First-principles data

TiTe₂, sheet
functional: WC
density of states within about 0.2 eV of the Fermi level: 0.472 states/eV per atom

GeTaCSn (Pmm2, no. 25)
functional: PBEsol
density of states within about 0.2 eV of the Fermi level: 0.507 states/eV per atom
mean Fermi velocity: 4.731 10⁵ m/s

Ba₂ZrPbO₆ (Fm-3m, no. 225), ε_biax = +0.75% in the (111) plane
functional: PET-OMat-S (machine-learned potential)
volume: 15.9 Å³/atom

HfSnO₄ (Cmmm, no. 65)
functional: MS2
calculated band gap: 2.73 eV

Fe₂CoNi (P-6m2, no. 187), ε_biax = +2% in the (11-20) plane
functional: PBEsol
calculated band gap: 0.00 eV

GeBi₂Te₄ (R-3m, no. 166), under 2 GPa
functional: GFN1-xTB (tight binding)
remark: without LO-TO splitting
highest zone-center phonon frequency: 180 cm-1
lab value: GeBi2Te4 (R-3m) at ambient pressure: highest zone-centre phonon = 159.8 cm⁻¹ (single crystal, 4 K, Raman scattering)

antifluorite Rh₂P, same cell size and shape as Rh₂As
functional: r²SCAN
Poisson's ratio (Hill average): 0.322
longitudinal speed of sound in a polycrystal: 5.084 km/s
transverse speed of sound in a polycrystal: 2.606 km/s
elastic Debye temperature: 349.3 K

ZrN (P6₃/mmc, no. 194), uniaxial strain ε = -1% along [0001]
functional: r²SCAN
remark: doubtful
mean Fermi velocity: 4.685 10⁵ m/s

LaPd₂Ga₃ (P6/mmm, no. 191), under biaxial strain of +2.4% in the (10-10) plane, other dimensions fixed
functional: r²SCAN
density of states within about 0.2 eV of the Fermi level: 0.392 states/eV per atom
energy relative to the unstrained cell: 16.72 meV/atom
mean in-plane stress, positive in tension: 5.672 GPa

GaScN₂ (P3m1, no. 156)
functional: MACE-MPA-0 (machine-learned potential)
volume: 13.1 Å³/atom

Sn₂PI (Pmc2₁, no. 26), ε_biax = -0.75% in the (100) plane
functional: LDA
density of states at the Fermi level: 0.252 states/eV per atom

rutile-type MnF₂
functional: PBE
bulk modulus: 87 GPa
lab value: bulk modulus = 89.44 GPa (rutile, 293 K, adiabatic, Hill average of single-crystal constants, pulse ultrasonic)

TiMoAl6 (P4/mmm), -2.4% biaxial strain in the (001) plane
functional: EAM (force field)
energy relative to the unstrained cell: 4.796 meV/atom
mean in-plane stress, positive in tension: -1.964 GPa

RuRh (C2), at 8 GPa
functional: PBEsol
calculated band gap: 0.00 eV

MoO3, sheet
functional: WC
ionization energy: 8.18 eV

Cs₂SiCl₂F₄ (I4/mmm, no. 139)
functional: rSCAN
calculated smallest direct gap: 6.084 eV

PbV2O6 (C2/m), +0.5% biaxial strain in the (001) plane
functional: rev-vdW-DF2
energy relative to the unstrained cell: 0.220 meV/atom
mean in-plane stress, positive in tension: 0.728 GPa

Hg₂SSe (P3m1, no. 156)
functional: r²SCAN
volume: 27.9 Å³/atom

SiSSe (P3m1, no. 156), same cell size and shape as GeSSe
functional: PET-OMat-S+D3(BJ) (machine-learned potential)
shear modulus (Hill average): 20.49 GPa
Young's modulus (Hill average): 50.53 GPa
elastic constant C11: 112.8 GPa
elastic constant C12: 30.67 GPa
elastic constant C13: 8.12 GPa
elastic constant C33: 29.83 GPa

Mg₂SSe (P3m1, no. 156)
functional: r²SCAN
formation energy: -1.55 eV/atom

matlockite-type BaFI
functional: PBEsol
volume: 27.9 Å³/atom
lab value: volume = 28.74 Å³/atom (diffraction)

Mo₂S₃Se (P2₁/m, no. 11), uniaxial strain ε = +0.5% along [010]
functional: optB88-vdW
hole mass (harmonic mean over directions): 0.760 m_e

CdMnSe2 (Pm)
functional: PBE+U
volume: 28.4 Å³/atom

Na₂S (P6₃/mmc, no. 194), under 4 GPa
functional: PBE
mean electron effective mass: 0.25 m_e

TiRuO4 (P-421m), +1% biaxial strain in the (100) plane
functional: PBEsol
volume: 10.4 Å³/atom

Co₂NiGe₆ (P-3m1, no. 164)
functional: SevenNet-0 (machine-learned potential)
shear modulus (Hill average): 16.85 GPa
Young's modulus (Hill average): 48.13 GPa
elastic constant C11: 136.6 GPa
elastic constant C12: 101.4 GPa
elastic constant C13: 97.78 GPa
elastic constant C33: 140.2 GPa

ZnSiN₂ (P-6m2, no. 187)
functional: r²SCAN+rVV10
formation energy: 0.29 eV/atom

Al4C2Ge (R3m)
functional: PBE
remark: doubtful: it includes the strain energy of another functional's geometry
formation energy: 0.12 eV/atom

α-CaAlF₅, shear strain of +1.5% between the [001] and [010] directions
functional: SevenNet-0 (machine-learned potential)
energy relative to the unstrained cell: 0.492 meV/atom
shear stress: 0.769 GPa

Al₄AsP₃ (P-43m, no. 215), ε_biax = +1.5% in the (111) plane
functional: GW (G₀W₀@PBE)
calculated smallest direct gap: 1.819 eV

AgGaOS (Pmm2, no. 25)
functional: PET-MAD-S 1.6 (machine-learned potential)
volume: 17.2 Å³/atom

B2 RuAl (Pm-3m, no. 221), +2% strain along the [111] axis, no transverse cell relaxation
functional: PBE
lowest optical phonon at the zone centre (negative if imaginary): 280.2 cm⁻¹